First-principles data

Within HSE06, as a correction to r²SCAN, the (010) facet of SrNb<sub>2</sub>O<sub>4</sub> (strontium niobium oxide) (Pbcm) is found to have a HSE06 electron affinity of 0.25 eV and a HSE06 ionisation potential (IP) of 2.12 eV. The (110) facet of thortveitite (scandium disilicate) (C2/m) was studied in HSE06, as a correction to r²SCAN, where its HSE06 electron affinity equals 2.30 eV and its HSE06 ionisation potential (IP) equals 8.68 eV. Within HSE06, as a correction to r²SCAN, the (02-21) facet of Ba<sub>3</sub>La<sub>4</sub>O<sub>9</sub> (barium lanthanum oxide) (R3) (remark: a learned potential puts a cut that couldn't be used 0.19 J/m² lower) is found to have a HSE06 electron affinity of -0.40 eV and a HSE06 ionisation potential (IP) of 4.01 eV. Within HSE06, as a correction to r²SCAN, the (110) surface of high-temperature clinoenstatite (MgSiO3) (C2/c) is found to have a HSE06 electron affinity of 2.16 eV and an IP (HSE06, most stable facet) of 8.74 eV. The (10-2) facet of Er<sub>2</sub>OS<sub>2</sub> (P2<sub>1</sub>/c) was studied in HSE06, as a correction to r²SCAN (remark: 4f levels left out), where its HSE06 electron affinity equals 2.56 eV and its IP (HSE06, most stable facet) equals 6.20 eV. Within HSE06, as a correction to r²SCAN, the (0001) facet of ilmenite-type zinc metatitanate is found to have a HSE06 electron affinity of 2.55 eV and a HSE06 ionisation potential (IP) of 7.33 eV. Within HSE06, as a correction to r²SCAN, the (010) facet of CaNdMnTiO<sub>6</sub> (Pc) (remark: the crystal distorts in a learned potential; 4f levels left out) is found to have a HSE06 electron affinity of 4.12 eV and a HSE06 ionisation potential (IP) of 6.00 eV. Within HSE06, as a correction to r²SCAN, the (101) facet of γ-cesium lead iodide (Pnma) is found to have a HSE06 electron affinity of 3.08 eV and an IP (HSE06, most stable facet) of 6.32 eV. As measured, CsPbI3 (orthorhombic perovskite, Pnma) has an ionisation energy of 6.25 eV (film, UPS with fitted band onset). Within HSE06, as a correction to r²SCAN, the (010) facet of Mg<sub>3</sub>WN<sub>4</sub> (magnesium tungsten nitride) (Pmn2<sub>1</sub>) is found to have a HSE06 electron affinity of 0.77 eV and an IP (HSE06, most stable facet) of 5.62 eV. The (110) facet of Cd(IO<sub>3</sub>)F (P2<sub>1</sub>2<sub>1</sub>2<sub>1</sub>) was studied in HSE06, as a correction to r²SCAN, where its HSE06 electron affinity equals 2.67 eV and its HSE06 ionisation potential (IP) equals 8.10 eV. The (21-34) facet of La<sub>3</sub>YO<sub>6</sub> (lanthanum yttrium oxide) (R-3) was studied in HSE06, as a correction to r²SCAN, where its HSE06 electron affinity equals -0.01 eV and its HSE06 ionisation potential (IP) equals 5.38 eV. Within HSE06, as a correction to r²SCAN, the (10-2) facet of Rb<sub>3</sub>CuO<sub>2</sub> (rubidium copper oxide) (P2<sub>1</sub>/c) is found to have a HSE06 electron affinity of -0.82 eV and an IP (HSE06, most stable facet) of 2.24 eV.